OFR2 gives VAu3S3Te (space group R3m) an average volume per atom of 25.2 Å^3/atom.
rigid-ion Morse (force field) predicts that ZrGeO4 (space group I-4m2) (remark: doubtful: it relaxed to a cell whose proportions differ from the given one's by over 8%) has an average volume per atom of 12.3 Å^3/atom. When ZrGeO4 (I41/a) is measured, the volume is 10.41 Å³/atom (diffraction).
AM05 gives AgLi2IrH6 (space group P-3m1) an average volume per atom of 10.5 Å^3/atom.
HSE12s gives NiCu3Ta12 (space group I4/mmm) an average volume per atom of 16.5 Å^3/atom.